DFT results

According to hybrid DFT (HSE06), Cu5SiO4 (P21/c) has a calculated min. direct gap of 1.82 eV, a ρ_calc of 5.87 g/cc and a formation energy with respect to competing phases of 171 meV per atom.

According to hybrid DFT (HSE06), chromium nitride (CrN₂) (P6₃/mmc) has a calculated min. direct gap of 0.72 eV.

At the HSE06+D3 level, cadmium beryllium sulfide (CdBeS₂) (I4̄2d) shows a calculated min. direct gap of 3.68 eV, a calculated band gap with SOC of 3.67 eV, a ρ_calc of 4.22 g/cc and a formation energy with respect to competing phases of 31 meV per atom.

According to HSE06+D3, AgCuCdSiS₄ (I4̄) has a calculated min. direct gap of 2.28 eV, a calculated band gap with SOC of 2.27 eV, a ρ_calc of 4.58 g/cc and a formation energy with respect to competing phases of 11 meV per atom.

According to hybrid DFT (HSE06), ScSeBr (Pmmn) has a calculated min. direct gap of 2.38 eV and a calculated band gap with SOC of 2.23 eV.

According to hybrid DFT (HSE06), zirconium telluride (ZrTe₄) (P2₁/m) has a calculated min. direct gap of 0.71 eV and a calculated band gap with SOC of 0.47 eV.

According to hybrid DFT (HSE06), spinel CuIn₅S₈ has a calculated min. direct gap of 1.23 eV and a calculated band gap with SOC of 1.14 eV. Experiment gives CuIn5S8 (alloy, Fd-3m) a smallest direct gap of 1.62 eV (300 K, photoresponse edge of a surface barrier) and a band gap of 1.35 eV (0 K, intrinsic resistivity and Hall effect).

According to r²SCAN+rVV10, MgHgSe2 (I-42d) has a calculated min. direct gap of 1.21 eV.

At the hybrid DFT (HSE06) level, Nd₂Hf₂O₇ pyrochlore (remark: 4f levels left out) shows a calculated min. direct gap of 5.51 eV and a calculated band gap with SOC of 5.42 eV. Measurements on it find a band gap of 5.0 eV (single crystal, ultraviolet absorption).

According to hybrid DFT (HSE06), Sc₂GeTe₄ (C2/m) has a calculated min. direct gap of 1.24 eV.

At the hybrid DFT (HSE06) level, Cu₃NbTe₂S₂ (Cmm2) shows a calculated min. direct gap of 2.20 eV and a calculated band gap with SOC of 1.63 eV.

At the hybrid DFT (HSE06) level, LiZnPS₄ (I4̄) shows a calculated min. direct gap of 4.30 eV.